Computed values

When RuCoPbO6 (space group No. 149) (-1.5% [0001] uniaxial strain) is calculated with PET-OMat-S (machine-learned potential), the volume is 12 Å³ per atom. We ran DFT (r2SCAN) on Ca5Bi2O2 (space group No. 123) and found that its calculated band gap is 1.0 eV. When Sr3Ru2O7 (space group I4/mmm) is calculated with DFT (r2SCAN), the volume is 13 Å³ per atom. In experiments on it, the volume is 12.96 Å³/atom (diffraction). We ran GAM on Ca3RuO6 (space group No. 12) (lattice parameters set to Ba3RuO6 values) and found that its spin polarisation near the Fermi level is 99.56 % and its largest spin moment on one atom is 1.416 μB.